Calculated properties

Pd2InAl in P63/mmc
functional: HSE06
remark: doubtful: it includes the strain energy of another functional's geometry
formation energy from the elements: -0.8 eV atom⁻¹

alpha-V2O5 in Pmmn, +1.5% shear strain between [010] and [100]
functional: revM11
calculated Eg^dir: 9.565 eV
observed: unstrained V2O5 (Pmmn): smallest direct gap 2.3 eV (powder, diffuse reflectance)

Ti5WC3 in P3m1
functional: PBEsol
GH: 75.85 GPa
VRH Young's modulus: 197.8 GPa
c11: 375.5 GPa
c12: 97.64 GPa
c13: 64.38 GPa
c33: 319.8 GPa

Sc4S2TeSeH4 in C2/m
functional: r2SCAN
remark: without LO-TO splitting
highest phonon wavenumber at q = 0 (without LO–TO splitting): 1175 1/cm

ZrNH in F-43m
functional: TASK
calculated band gap: 2.5 eV

ScGa2N3 in Immm, using the ScIn2N3 cell parameters
functional: HSE06
calculated band gap: 1.1 eV

ScSO in Cm
functional: PBEsol
remark: doubtful: the cell and its end members may not have kept one structure
ΔE_mix vs. C2/m ScO2 and C2/m ScS2: 88.50 meV per atom

P2Se3 in P-3m1
functional: LDA
bulk elastic modulus: 49 GPa

full-Heusler Fe2GaV, biaxially strained by -1.5% in the (001) plane
functional: HSE06
lowest zone-center optical phonon frequency (negative if imaginary): 225.5 1/cm

Ag3Cu in P63/mmc, using the Pt3Cu cell parameters
functional: SOGGA
electronic DOS in a window of about ±0.2 eV centered on the Fermi energy: 0.315 states/eV per atom

Ti2SnS6 in P-3m1
functional: LAK
electron effective mass m*: 0.87 mₑ

BaYLiAg in I4/mmm
functional: r2SCAN
formation energy from the elements: -0.1 eV atom⁻¹

Ca3Hf2ZrO9 in Cmmm
functional: SevenNet-l3i5 (machine-learned potential)
V/N: 14 A^3/atom

Cu2ZnSiSe2Te2 in Fmm2
functional: PBEsol
θD^el: 258.0 K

Ba3FeBi2O9 in P-3m1
functional: PBEsol
magnetic moment: 0.2 μ_B/atom

InGa2P3 in C2/m
functional: HSE06
calculated Eg^dir: 1.482 eV

Cu4Hg2SiGeS8 in Pm, under uniaxial strain of +1% in the [100] direction
functional: CHGNet 0.3.0 (machine-learned potential)
remark: without LO-TO splitting
highest phonon wavenumber at q = 0 (without LO–TO splitting): 360 1/cm

CuO in P3m1
functional: LDA
electronic DOS in a window of about ±0.4 eV centered on the Fermi energy: 1.110 states/eV per atom

Mg2ZrTiO6 in C2/m
functional: r²SCAN+D3(BJ)-ATM
formation energy from the elements: -3.2 eV atom⁻¹

Sc2Sn in I4/mmm
functional: PBEsol
formation energy from the elements: -0.5 eV atom⁻¹

Ti2CoPb in F-43m
functional: EAM (force field)
longitudinal wave speed cL in a polycrystal: 4.194 km/s
vt (polycrystal): 1.323 km/s
θD^el: 166.6 K

Mg3Cu2Se5 in R-3m
functional: MACE-MPA-0 (machine-learned potential)
remark: without LO-TO splitting
highest phonon wavenumber at q = 0 (without LO–TO splitting): 286 1/cm

GaAlSSe2 in Cc
functional: r2SCAN
V/N: 24 A^3/atom

HfNbBN in R3m
functional: MACE-MPA-0 (machine-learned potential)
c44: 171.5 GPa
νH: 0.243
longitudinal wave speed cL in a polycrystal: 6.355 km/s
vt (polycrystal): 3.702 km/s
θD^el: 534.0 K

TiMoC in Pmn21
functional: BEEF-vdW
calculated band gap: 0.0 eV

RhCu2In in P4/mmm
functional: SCAN
calculated band gap: 0.0 eV

CuAl5 in P-3m1
functional: PBEsol
V/N: 15 A^3/atom

CsKBe2Br6 in Cm, biaxially strained by -1.5% in the (100) plane
functional: PBEsol
lowest zone-center optical phonon frequency (negative if imaginary): 14.25 1/cm
ε∞ (isotropic average): 3.018
static refractive index n(0) averaged over directions: 1.737

Zr3NbN4 in I4/mmm
functional: HISS
calculated band gap: 0.0 eV

MoV2 in I41/amd
functional: HSE06
V/N: 14 A^3/atom

HfTaGaC in P-3m1
functional: PET-OMAD-S (machine-learned potential)
V/N: 15 A^3/atom

SiTe in Cmc21, under biaxial strain of -3% in the (010) plane, other dimensions fixed
functional: PET-OMAD-S+D3(BJ) (machine-learned potential)
remark: doubtful: it relaxed to a cell whose proportions differ from the given one's by over 8%; without LO-TO splitting
highest phonon wavenumber at q = 0 (without LO–TO splitting): 540 1/cm